Simulation summary

compound  symmetry  system  method  remark  result  experimental value
rhombohedral B₂AsSb  R3m  -0.75% uniaxial strain along [0001]  PBEsol on HSE06 bands + spin-orbit coupling  -  electron mobility at 300 K (mean over directions) 628.7 cm²/(V s); electron mobility at 300 K (along the stress) 581.8 cm²/(V s); electron mobility at 300 K (across the stress, on average) 652.1 cm²/(V s); hole mobility at 300 K (mean over directions) 2917 cm²/(V s); hole mobility at 300 K (along the stress) 1189 cm²/(V s); hole mobility at 300 K (across the stress, on average) 3782 cm²/(V s)  -
ScGaN2  P-4m2  -  PBEsol on HSE06 bands + spin-orbit coupling  -  electron mobility at 300 K (mean over directions) 606.9 cm²/(V s); electron mobility at 300 K (in the basal plane) 672.3 cm²/(V s); electron mobility at 300 K (along c) 476.1 cm²/(V s)  -
trigonal ScAlN₂  P3m1  +2.4% biaxial strain in the (0001) plane  PBEsol on HSE06 bands + spin-orbit coupling  -  electron mobility at 300 K (mean over directions) 251.7 cm²/(V s); electron mobility at 300 K (in the strained plane, on average) 316.3 cm²/(V s); electron mobility at 300 K (normal to the strained plane) 122.4 cm²/(V s); hole mobility at 300 K (mean over directions) 19.85 cm²/(V s); hole mobility at 300 K (in the strained plane, on average) 9.897 cm²/(V s); hole mobility at 300 K (normal to the strained plane) 39.76 cm²/(V s)  -
rhombohedral RbYS₂  R3̄m  -1% biaxial strain in the (0001) plane  PBEsol on HSE06 bands + spin-orbit coupling  -  electron mobility at 300 K (mean over directions) 37.49 cm²/(V s); electron mobility at 300 K (in the strained plane, on average) 41.20 cm²/(V s); electron mobility at 300 K (normal to the strained plane) 30.07 cm²/(V s)  -
inverse perovskite Sr₃NSb  -  -  PBEsol on HSE06 bands + spin-orbit coupling  -  electron mobility at 300 K (mean over directions) 142.4 cm²/(V s); electron mobility at 300 K (in the strained plane, on average) 142.4 cm²/(V s); electron mobility at 300 K (normal to the strained plane) 142.4 cm²/(V s); hole mobility at 300 K (mean over directions) 148.0 cm²/(V s); hole mobility at 300 K (in the strained plane, on average) 148.0 cm²/(V s); hole mobility at 300 K (normal to the strained plane) 148.0 cm²/(V s)  -
NaCl-type calcium monotelluride  -  -2% biaxial strain in the (111) plane  PBEsol on HSE06 bands + spin-orbit coupling  -  electron mobility at 300 K (mean over directions) 106.5 cm²/(V s); electron mobility at 300 K (in the strained plane, on average) 106.6 cm²/(V s); electron mobility at 300 K (normal to the strained plane) 106.3 cm²/(V s); hole mobility at 300 K (mean over directions) 117.0 cm²/(V s); hole mobility at 300 K (in the strained plane, on average) 134.7 cm²/(V s); hole mobility at 300 K (normal to the strained plane) 81.43 cm²/(V s)  -
zinc-blende cadmium monosulfide  F4̄3m  at 4 GPa  PBEsol on HSE06 bands + spin-orbit coupling  -  electron mobility at 300 K (mean over directions) 376.6 cm²/(V s); hole mobility at 300 K (mean over directions) 34.79 cm²/(V s)  CdS (hexagonal, P63mc) at ambient pressure: hole mobility = 50 cm²/(V s) (300 K, highest reported); CdS (sphalerite, F-43m) at ambient pressure: electron mobility = 20 cm²/(V s)
germanium (Ge)  -  +0.75% biaxial strain in the (001) plane  PBEsol on HSE06 bands + spin-orbit coupling  -  electron mobility at 300 K (mean over directions) 6763 cm²/(V s); electron mobility at 300 K (in the strained plane, on average) 6616 cm²/(V s); electron mobility at 300 K (normal to the strained plane) 7057 cm²/(V s); hole mobility at 300 K (mean over directions) 5841 cm²/(V s); hole mobility at 300 K (in the strained plane, on average) 3987 cm²/(V s)  unstrained Ge (Fd-3m): hole mobility = 0.182 m²/(V s) (300 K, intrinsic); unstrained Ge (diamond cubic, Fd-3m): electron mobility = 0.39 m²/(V s) (298 K)
tetragonal TiSiC₂  P4̄m2  -  PBEsol on HSE06 bands + spin-orbit coupling  doubtful  electron mobility at 300 K (mean over directions) 739.5 cm²/(V s); electron mobility at 300 K (in the basal plane) 458.2 cm²/(V s); electron mobility at 300 K (in the strained plane, on average) 880.1 cm²/(V s); electron mobility at 300 K (normal to the strained plane) 458.2 cm²/(V s)  -
sphalerite-type cadmium(II) selenide  -  +1% biaxial strain in the (001) plane  PBEsol on HSE06 bands + spin-orbit coupling  -  electron mobility at 300 K (mean over directions) 750.9 cm²/(V s); electron mobility at 300 K (in the strained plane, on average) 750.5 cm²/(V s); electron mobility at 300 K (normal to the strained plane) 751.7 cm²/(V s); hole mobility at 300 K (mean over directions) 55.02 cm²/(V s); hole mobility at 300 K (in the strained plane, on average) 48.90 cm²/(V s); hole mobility at 300 K (normal to the strained plane) 67.25 cm²/(V s)  unstrained CdSe (zincblende, F-43m): hole mobility = 10 cm²/(V s) (intrinsic); unstrained CdSe (β, F-43m): electron mobility = 500 cm²/(V s) (single crystal, 300 K, largest measured, nearly pure)
gallium monoarsenide (GaAs)  -  at 4 GPa  PBEsol on HSE06 bands + spin-orbit coupling  -  electron mobility at 300 K (mean over directions) 3861 cm²/(V s); hole mobility at 300 K (mean over directions) 485.9 cm²/(V s)  GaAs (F-43m) at ambient pressure: electron mobility = 8500 cm²/(V s) (300 K, handbook's upper value for pure samples), hole mobility = 400 cm²/(V s) (bulk)
zinc monoselenide (ZnSe)  -  at 4 GPa  PBEsol on HSE06 bands + spin-orbit coupling  -  electron mobility at 300 K (mean over directions) 877.9 cm²/(V s); hole mobility at 300 K (mean over directions) 98.10 cm²/(V s)  ZnSe (F-43m) at ambient pressure: electron mobility = 0.053 m²/(V s) (300 K); ZnSe (zincblende, F-43m) at ambient pressure: hole mobility = 28 cm²/(V s) (300 K, intrinsic)